alpha-quartz GeO2 (#154) / GGA-PBEsol / lattice parameter a: 4.977 Å / unit-cell parameter c: 5.685 Å / density ρ: 4.275 g/cm³ / mean nearest-neighbour distance: 1.751 Å / minimum interatomic distance: 1.751 Å [expt.: a = 4.986, c = 5.647 Å (hexagonal), density = 4.228 g/cm³ (hexagonal, α-quartz type)]
cubic Mg3MnO4 (#221), point defect Fe_Mn, substitution level 1/4 / GGA-PBEsol / lattice parameter a: 4.253 Å / average bond length at the dopant site (6 nearest neighbors): 2.120 Å / volume change per atom: -0.682 %
tetragonal Sc3AlN4 (#139), point defect In_Al, substitution level 1/4 / r²SCAN / lattice parameter a: 4.463 Å / unit-cell parameter c: 8.849 Å / average bond length at the dopant site (6 nearest neighbors): 2.317 Å / volume change per atom: 2.274 %
IrO2 (P42/mnm), Ta substituting for Ir, 1 in 8 / GGA-PBEsol / lattice parameter a: 4.535 Å / unit-cell parameter c: 3.149 Å / average bond length at the dopant site (6 nearest neighbors): 1.980 Å / volume change per atom: 1.726 %
Heusler Ni2MnSn (Fm-3m), Mg substituting for Mn, 25% Mg / GGA-PBEsol / lattice parameter a: 5.991 Å / average bond length at the dopant site (8 nearest neighbors): 2.650 Å / volume change per atom: 1.505 %
monoclinic YSc2InN4 (#10) / r²SCAN / lattice parameter a: 5.665 Å / b-axis lattice constant: 3.297 Å / unit-cell parameter c: 5.725 Å / lattice parameter β (conventional cell): 109.8 degrees
monoclinic Pt3S2Se4 (#12) / GGA-PBEsol / lattice parameter a: 11.60 Å / b-axis lattice constant: 3.694 Å / unit-cell parameter c: 8.037 Å / density ρ: 9.328 g/cm³ / mean nearest-neighbour distance: 2.454 Å / lattice parameter β (conventional cell): 93.61 degrees
CaMg2Bi2 (P-3m1) / GGA-PBEsol / lattice parameter a: 4.733 Å / unit-cell parameter c: 7.598 Å / density ρ: 5.707 g/cm³ / mean nearest-neighbour distance: 2.987 Å / minimum interatomic distance: 2.915 Å [expt.: a = 4.733, c = 7.678 Å (CaAl2Si2 type, trigonal, 300 K, neutron powder diffraction), density = 5.8 g/cm³ (Al2CaSi2 type, direct density measurement)]
Sn2SSeTe2 (P3m1), Bi substituting for Te (site 2 of 2), 12.5% Bi / PBE+D3(BJ) / lattice parameter a: 3.946 Å / unit-cell parameter c: 12.25 Å / average bond length at the dopant site (3 nearest neighbors): 2.826 Å / volume change per atom: 0.883 %
orthorhombic SnTe (#71), -2% biaxial strain in the (110) plane / GGA-PBEsol / lattice parameter a: 4.349 Å / b-axis lattice constant: 4.514 Å / unit-cell parameter c: 6.150 Å
monoclinic SnSi3O8 (#12), point defect N_O (next to 3 Si), 6.25% N doping / GGA-PBE / lattice parameter a: 8.702 Å / b-axis lattice constant: 5.726 Å / unit-cell parameter c: 4.404 Å / average bond length at the dopant site (3 nearest neighbors): 1.910 Å / volume change per atom: 0.793 %
monoclinic Hf2ZrTiO8 (#6), point defect N_O (site 1 of 8), substitution level 1/16 / GGA-PBE / lattice parameter a: 6.420 Å / b-axis lattice constant: 4.009 Å / unit-cell parameter c: 9.436 Å / average bond length at the dopant site (3 nearest neighbors): 2.134 Å / volume change per atom: 0.914 %
rhombohedral MnSe (#166), point defect Cl_Se, substitution level 1/14 / GGA-PBEsol / lattice parameter a: 3.740 Å / unit-cell parameter c: 9.181 Å / average bond length at the dopant site (6 nearest neighbors): 2.811 Å / volume change per atom: -0.617 %
tetragonal SrCu2Sb2 (#129) / GGA-PBE / lattice parameter a: 4.594 Å / unit-cell parameter c: 10.89 Å / density ρ: 6.622 g/cm³ / mean nearest-neighbour distance: 2.804 Å / minimum interatomic distance: 2.583 Å [expt.: a = 4.516, c = 10.901 Å (CaBe2Ge2-type tetragonal, 300 K, powder XRD)]
trigonal SnMoS2Se2 (#156) / r²SCAN+rVV10 / lattice parameter a: 3.448 Å / unit-cell parameter c: 25.16 Å
monoclinic In3P2As (#8) / GGA-PBE / lattice parameter a: 22.11 Å / b-axis lattice constant: 4.260 Å / unit-cell parameter c: 7.373 Å / density ρ: 4.882 g/cm³ / mean nearest-neighbour distance: 2.590 Å / lattice parameter β (conventional cell): 109.4 degrees
trigonal W2S3Se (#164), point defect Br_Se, substitution level 1/6 / PBE+D3(BJ) / lattice parameter a: 3.180 Å / unit-cell parameter c: 24.70 Å / average bond length at the dopant site (3 nearest neighbors): 2.641 Å / volume change per atom: 0.064 %
cubic TiSnO4 (#216) / GGA-PBEsol / lattice parameter a: 8.608 Å
orthorhombic TaNbO5 (#25), point defect Sn_Ta (5-fold site), substitution level 1/4 / GGA-PBE / lattice parameter a: 3.867 Å / b-axis lattice constant: 7.469 Å / unit-cell parameter c: 6.227 Å / average bond length at the dopant site (5 nearest neighbors): 2.050 Å / volume change per atom: 1.200 %
Ge3Si (P3m1), Sb substituting for Ge (site 6 of 9), 1 in 27 / r²SCAN / lattice parameter a: 3.973 Å / unit-cell parameter c: 19.66 Å / average bond length at the dopant site (4 nearest neighbors): 2.615 Å / volume change per atom: 1.685 %
ScGaN2 (R-3m) / GGA-PBEsol / lattice parameter a: 3.109 Å / unit-cell parameter c: 14.77 Å
trigonal AgAl (#156) / GGA-PBEsol / lattice parameter a: 2.878 Å / unit-cell parameter c: 18.24 Å
monoclinic Ga5Al2As7 (#8), point defect Zn_Ga (site 2 of 5), substitution level 1/15 / GGA-PBEsol / lattice parameter a: 6.964 Å / b-axis lattice constant: 4.019 Å / unit-cell parameter c: 23.04 Å / average bond length at the dopant site (4 nearest neighbors): 2.429 Å / volume change per atom: -0.278 %
GeSi3 (P-4m2), As substituting for Ge, 1 in 8 / GGA-PBEsol / lattice parameter a: 3.878 Å / unit-cell parameter c: 5.503 Å / average bond length at the dopant site (4 nearest neighbors): 2.430 Å / volume change per atom: -0.352 %
Ir, (001)-cut slab, ca. 10 Å thick / GGA-PBEsol / lattice parameter a: 2.708 Å / mean nearest-neighbour distance: 2.650 Å / thickness excluding van der Waals radii: 7.505 Å
NbV, (010)-cut slab, parent-cubic {110} orientation, with a thickness of about 14 Å / GGA-PBE / lattice parameter a: 3.211 Å / b-axis lattice constant: 4.265 Å / mean nearest-neighbour distance: 2.654 Å / thickness excluding van der Waals radii: 11.62 Å
hcp K (P63/mmc) / GGA-PBE (remark: doubtful) / lattice parameter a: 4.675 Å / unit-cell parameter c: 7.626 Å / mean nearest-neighbour distance: 4.672 Å / minimum interatomic distance: 4.672 Å
C16 Zr2Ni / GGA-PBE / lattice parameter a: 6.503 Å / unit-cell parameter c: 5.236 Å [expt.: a = 6.509, c = 5.259 Å (303 K, powder XRD)]
beta-TaNO / GGA-PBE / lattice parameter a: 5.006 Å / b-axis lattice constant: 5.064 Å / unit-cell parameter c: 5.221 Å [expt.: a = 4.968, b = 5.037, c = 5.185 Å (powder, on the paper's own axes)]
InPb (R-3m) / GGA-PBE / lattice parameter a: 3.502 Å / unit-cell parameter c: 16.94 Å / density ρ: 8.915 g/cm³ / mean nearest-neighbour distance: 3.473 Å / minimum interatomic distance: 3.473 Å
InGaAl2O6 (R3), Sn substituting for Ga, 1 in 4 / GGA-PBE / lattice parameter a: 5.121 Å / unit-cell parameter c: 13.52 Å / average bond length at the dopant site (6 nearest neighbors): 2.174 Å / volume change per atom: 2.226 %
AlB2 (P6/mmm) / GGA-PBEsol / lattice parameter a: 2.999 Å / unit-cell parameter c: 3.262 Å [expt.: a = 3.009, c = 3.262 Å (AlB2 type)]